First-principles data

B3LYP gives Ba3Er2P4S16 (Pbcn) (remark: 4f levels left out) a calculated direct gap E_g^dir of 3.89 eV. revTPSS gives YVO4 (I41/amd) a calculated direct gap E_g^dir of 3.04 eV. Experimentally, it has an optical gap of 4.0 eV (absorption edge, approximate). r²SCANh predicts that Ba3Bi2TeO9 (P-3c1) has a calculated direct gap E_g^dir of 3.32 eV. LC-ωPBE gives Pb2NbO2(SeO3)2Cl (P21) (r²SCAN-relaxed geometry) a calculated direct gap E_g^dir of 9.03 eV. vdW-DF3-opt2 predicts that tetragonal Zn3P2 has a calculated direct gap E_g^dir of 0.26 eV. Experimentally, Zn3P2 (P42/nmc) has a band gap of 1.5 eV. HSE06, corrected for spin-orbit coupling predicts that MgTe2O5 (Pbcn) has a calculated direct gap E_g^dir of 3.36 eV. HSEsol predicts that AuCl3 (P21/c) has a calculated direct gap E_g^dir of 2.75 eV. B3LYP gives KI (Fm-3m) a calculated direct gap E_g^dir of 5.11 eV. Experiment gives it a band gap of 6.3 eV (rocksalt, 80 K, direct, Γ15(3/2)-Γ1 interband threshold, optical absorption). CAM-B3LYP predicts that NaSb (P21/c) (at the r2SCAN+rVV10 geometry) has a calculated direct gap E_g^dir of 3.47 eV. Measurements on NaSb (P21/c) find a band gap of 0.82 eV. B3LYP gives cubic perovskite CsCaCl3 (at the r2SCAN+rVV10 geometry) a calculated direct gap E_g^dir of 7.40 eV. BEEF-vdW gives Bi2CdS4 (C2/m) a calculated direct gap E_g^dir of 1.67 eV. r²SCAN+D3 gives orthorhombic BiTaO4 a calculated direct gap E_g^dir of 3.59 eV. In experiments on BiTaO4 (P-1), the band gap is 3.06 eV (powder, UV-vis diffuse reflectance). HSE06, corrected for spin-orbit coupling gives Ba3ThSe7 (Imm2) a calculated direct gap E_g^dir of 1.85 eV. B3LYP gives chalcopyrite CuGaSe2 (r²SCAN-relaxed geometry) a calculated direct gap E_g^dir of 1.55 eV. In the lab, CuGaSe2 (I-42d) shows a band gap of 1.68 eV (chalcopyrite, 300 K). revPBE gives cubic perovskite BaZrO3 a calculated direct gap E_g^dir of 3.41 eV. In the lab, it shows a smallest direct gap of 4.86 eV (cubic perovskite, UV-visible transmittance). LC-ωPBE predicts that triclinic CuWO4 (r²SCAN-relaxed geometry) has a calculated direct gap E_g^dir of 8.70 eV. HSE06 gives LiBaB9O15 (R-3c) (r²SCAN-relaxed geometry) a calculated direct gap E_g^dir of 7.43 eV. HISS predicts that K2S (Fm-3m) (on the r2SCAN+rVV10 structure) has a calculated direct gap E_g^dir of 4.00 eV. G0W0 from PBE predicts that La2ZrS5 (Pnma) (r²SCAN-relaxed geometry) has a calculated direct gap E_g^dir of 2.18 eV. r²SCANh predicts that cubic SrF2 (Fm-3m) has a calculated direct gap E_g^dir of 8.74 eV. B3LYP gives CdCl2-type NiCl2 (R-3m) (remark: it relaxed far from the starting structure) a calculated direct gap E_g^dir of 4.24 eV. When it is measured, the band gap is 4.7 eV. r²SCAN+U gives inverse spinel CuFe2O4 (Imma) a calculated direct gap E_g^dir of 1.14 eV. vdW-DF-cx predicts that δ-NaAsSe2 has a calculated direct gap E_g^dir of 1.06 eV. Measurements on NaAsSe2 (Pc) find an optical gap of 1.87 eV (roughly, from a Tauc plot that assumes a direct gap, at room temperature, by diffuse reflectance, on a powder). r²SCANh predicts that tetragonal BiOCl (P4/nmm) (on the r2SCAN+rVV10 structure) has a calculated direct gap E_g^dir of 4.12 eV. As measured, it has a smallest direct gap of 3.5 eV (298 K, optical absorption).